First-principles data

According to WC, hexagonal RbO (P6₃/mmc, No. 194) has a mean atomic volume of 21 Å3/atom.
In experiments on unstrained SnO2 (P42/mnm), the volume is 11.92 Å³/atom (diffraction). At the PBEsol level, tetragonal rutile tin(IV) oxide (+2.4% equibiaxial strain in (110)) shows a mean atomic volume of 13 Å3/atom.
At the PBEsol level, monoclinic InGa₂AlP₄ (Pm, No. 6) shows a mean atomic volume of 21 Å3/atom.
According to r²SCAN, hexagonal Zn₂SbI (P6̄m2, No. 187) (P = 0.5 GPa) has a mean atomic volume of 25 Å3/atom.
At the r²SCAN level, Ta2NbWRu4 (P4mm) shows a mean atomic volume of 16 Å3/atom.
Measurements on unstrained BaFe2As2 (I4/mmm) find a volume of 20.43 Å³/atom (293 K, diffraction). According to PBE, tetragonal barium iron arsenide (I4/mmm, No. 139) (-2.25% equibiaxial strain in (110)) (remark: doubtful) has a mean atomic volume of 19 Å3/atom.
According to PET-OMAD-S (machine-learned potential), monoclinic In₂Al₂N₃As (Cm, No. 8) (under uniaxial strain of -2.4% in the [010] direction) has a mean atomic volume of 15 Å3/atom.
According to PBEsol, trigonal Ba₂SiVS₆ (P3̄m1, No. 164) has a mean atomic volume of 21 Å3/atom.
At the PBE level, trigonal SiGe₃ (P3m1, No. 156) (+3% equibiaxial strain in (0001)) shows a mean atomic volume of 24 Å3/atom.
According to CHGNet 0.3.0 (machine-learned potential), rhombohedral hafnium zirconate (R3̄m, No. 166) has a mean atomic volume of 11 Å3/atom.
According to PBEsol, orthorhombic Pb₃Ga₅ (C222, No. 21) has a mean atomic volume of 23 Å3/atom.
According to MACE-MPA-0 (machine-learned potential), orthorhombic SnGe₂SiO₈ (Imm2, No. 44) (+1.5% equibiaxial strain in (100)) has a mean atomic volume of 10 Å3/atom.